Computed values

1. hexagonal Ge1 Sn1 [P6_3mc], under 6 GPa: MS2 atomic volume 26 Å3/atom
2. orthorhombic Br2 Cl4 K2 Os1 [Imm2], under 1 GPa: MACE-MPA-0 (machine-learned potential) atomic volume 28 Å3/atom
3. vesignieite BaH2Cu3V2O10 [C2/m]: PET-MAD-S 1.6 (machine-learned potential) atomic volume 12 Å3/atom; vs lab value: volume = 11.64 Å³/atom (diffraction)
4. 10H-SiC [P3m1], +1% axial strain in the [1-100] direction: Tersoff (force field) atomic volume 10 Å3/atom; vs lab value: unstrained SiC (P3m1): volume = 10.34 Å³/atom (diffraction)
5. monoclinic Ba4 Nb1 S8 Sb1 [C2/m], -2.4% axial strain in the [010] direction: SevenNet-l3i5 (machine-learned potential) atomic volume 28 Å3/atom
6. tetragonal Mg3 O4 Zn1 [P4mm]: LDA atomic volume 15 Å3/atom
7. Ba2ZrSnO6 [P4/mmm]: rigid-ion Morse (force field) atomic volume 14 Å3/atom
8. orthorhombic Ga1 N1 [Fmm2], under 1.5 GPa: r2SCAN+rVV10 atomic volume 12 Å3/atom; vs lab value: Ga1 N1 (P63mc) at ambient pressure: volume = 11.52 Å³/atom (diffraction)